First-principles data

ordered W0.25Mo0.75STe in Cm, P-for-Te substitution (P_Te) (site 4 of 4), 1 out of 16; r2SCAN+D3(BJ); calculated largest E_g near the Fermi energy 0.339 eV; calculated HOMO-LUMO gap 0.000 eV
Ag2GeSTe2 in Cmc21, (010) surface, 7.3 Å film; HSE12s; ionization potential 5.79 eV
Ti5Pd6Al in Immm; r²SCAN; DOS near E_F (about ±0.4 eV) 1.039 states/eV per atom
(110)-oriented TaPt2 surface in I4/mmm, slab thickness = 11.9 Å; rev-vdW-DF2 (remark: doubtful: it includes the strain energy of another functional's geometry); surface energy σ 2.11 J/m²
TiSn2S6 in R-3, 2D sheet, 1-layer slab; r2SCAN+D3(BJ); cleavage energy 0.30 J/m²
KCu2NbSe4 in Pm, As substituting for Se (next to 1 Cu and 1 Nb), 1 in 16; r2SCAN+D3(BJ); substitution energy 2.05 eV
In7Te10 in R32, S-for-Te substitution (S_Te) (site 2 of 5), 1 out of 20; HSE06; calculated largest E_g near the Fermi energy 1.679 eV; calculated HOMO-LUMO gap 1.679 eV
Ni6AuIn3Sn2 in Pmm2, Ga substituting for Sn (site 1 of 2), 1 in 4; mBEEF; DOS near E_F (about ±0.4 eV) 0.608 states/eV per atom
ordered CuInSe0.5S1.5 in C2; r2SCAN+D3(BJ); E_form -0.65 eV/atom
USb in Fm-3m, (110) surface, 8.6 Å film; PBEsol+SOC; net spin moment 1.15 Bohr magnetons per atom
ordered AlAs0.4P0.4Sb0.2 in Imm2; PBEsol; empirically estimated Vickers hardness 5.897 GPa; v_L (polycrystal) 6.076 km/s; v_t (polycrystal) 3.398 km/s; Debye temperature derived from elastic moduli 396.0 K
TiPd2In in Fm-3m, (110) surface, 11.2 Å film; r²SCAN; E_vac − E_F 4.33 eV
CuPbAsO4 in P-1, neutral O interstitial (O_i), 28-atom supercell; GW (G0W0 from r2SCAN) (remark: doubtful); calculated largest E_g near the Fermi energy 2.243 eV
titanium trisulphide (TiS3) in P21/m; DD-RSH-CAM; calculated largest E_g near the Fermi energy 1.157 eV; calculated HOMO-LUMO gap 1.157 eV [experiment: optical gap 1.0 eV (rounded literature value)]
B3PAsSb in Cm, neutral vacant Sb site (Va_Sb), 36-atom supercell; r2SCAN+D3(BJ); net spin magnetic moment per cell 1 Bohr magnetons; largest local magnetic moment (spin contribution) 0.296 Bohr magnetons
Cu2FeSiS4 in Pmn21, Ge-for-Si substitution (Ge_Si), 1 out of 4; BEEF-vdW; net spin magnetic moment per cell 16 Bohr magnetons; largest local magnetic moment (spin contribution) 3.193 Bohr magnetons
ZnMoO4 in P2/c, Sn substituting for Mo, 1 in 4; r2SCAN+rVV10; net spin magnetic moment per cell 2 Bohr magnetons; largest local magnetic moment (spin contribution) 0.715 Bohr magnetons
(110)-oriented La2PdGa surface in P4/mmm, slab thickness = 10.3 Å; r²SCAN; mean distance to the closest neighbouring atom 2.984 angstrom; z_max − z_min of the slab's atomic positions 7.916 angstrom; minimum nearest-neighbour distance 2.913 angstrom
Pd3Cu, (0001) thin film, thickness ≈ 9 Å; SOGGA; DOS near E_F (about ±0.2 eV) 1.254 states/eV per atom
KRb2Sn2Cl8 in P-1; PBEsol; E_form -1.44 eV/atom
Ba3Au8Sn3 in P-1, As-for-Sn substitution (As_Sn) (5-fold site), 1 out of 6; r²SCAN; substitution energy 0.09 eV
(001)-oriented Zr4CuSe4S4 surface in F-43m, slab thickness = 10.4 Å; HSEsol (remark: doubtful: it includes the strain energy of another functional's geometry); surface energy σ 0.50 J/m²
ferroelectric lithium metatantalate in R3c, Be-for-Li substitution (Be_Li), 1 out of 8; DD-r2SCANH; calculated HOMO-LUMO gap 0.000 eV
La2AgCu in Pmc21; MACE-MPA-0 (machine-learned potential) (remark: without LO-TO splitting); ω_max(Γ) 115 1/cm